Measurements on undoped GeSe (Pnma) find a band gap of 1.2 eV (optical). Calculations on the point defect Al_Ge in alpha-germanium selenide (6.25% Al-doped) with rev-vdW-DF2 yield a computed widest gap near the Fermi level of 0.320 eV and a computed gap between filled and empty levels of 0.000 eV. With PET-OMAD-S (machine-learned potential), we obtain for Nb substituting for V (3-fold site) in V5B2Si in Fmmm (1 in 20) a substitution energy of 0.32 eV.